Computed values

When VMnFeMg intermetallic [F-43m, cubic] is calculated with PBEsol (remark: doubtful; without LO-TO splitting), the highest-frequency Γ mode without LO–TO splitting is 380 cm⁻¹.
When NbCoCu4 intermetallic [F-43m, cubic] (-3% (001) biaxial strain) is calculated with BEEF-vdW (remark: doubtful: the average over energy may be far from the value at the Fermi level itself, and can even change the other way), the mean density of states in a window of roughly ±0.2 eV centred on E_F is 0.392 states/eV per atom.
When W2Ru7Co intermetallic [P3m1, trigonal] is calculated with PET-OMat-S (machine-learned potential) (remark: without LO-TO splitting), the highest-frequency Γ mode without LO–TO splitting is 248 cm⁻¹.
When ScBN2 [Pmma, orthorhombic] is calculated with LDA, the theoretical lowest direct bandgap is 1.207 eV.
When CoCu2 intermetallic [P-3m1, trigonal] (+3% (0001) biaxial strain) is calculated with LDA, the net magnetic moment μ is 0.49 μB per atom.
When iridium platinum nickel silicide (Ir2PtNiSi4) [Amm2, orthorhombic] is calculated with PBEsol, the atomic volume is 13.1 Å3/atom.
When tungsten molybdenum nitride (W4MoN5) [P-6m2, hexagonal] is calculated with PET-OMat-S (machine-learned potential), the atomic volume is 10.3 Å3/atom.
We ran HSE06 on InGa3BP5 [R3m, rhombohedral] (-0.75% (11-20) biaxial strain) and found that its atomic volume is 19.3 Å3/atom.
When CoGeSi [P6_3/mmc, hexagonal] is calculated with PBEsol, the ΔE_f is 0.10 eV per atom.
We ran r²SCAN on Hf2Zr6ON [I4/mmm, tetragonal] and found that its atomic volume is 18.7 Å3/atom.
We ran GW (G0W0 from r2SCAN) on B-Ta2O5 [C2/c] (+2.25% uniaxial strain along [100], other dimensions held) and found that its theoretical lowest direct bandgap is 4.683 eV. Experimentally, unstrained Ta2O5 (Amm2) has a band gap of 4.0 eV (powder, diffuse reflectance).
When C13H11Br2N2Sb [Cm, monoclinic] is calculated with r²SCAN (remark: doubtful), the harmonic mean of the directional hole effective masses is 4.920 mₑ.